Calculated properties

Experiment gives HfO2 (P21/c) a volume of 11.53 Å³/atom (diffraction). Calculations on HfO2 [Pca21] with DFT-PBE yield a volume of 11.3 Å³/atom.